Crystal, Space group, Theory, Volume [Å³ per atom], measured
In3AsSb2, I-4m2, WC, 32.2, -
Fe3Au3O8, R32, CHGNet 0.3.0 (machine-learned potential), 13.3, -
ε-FeSi-type nickel monosilicide, -, PBE, 11.5, NiSi (Pnma): volume = 12.09 Å³/atom (diffraction)
Sc2InGaO6, R3, PBE, 11.7, -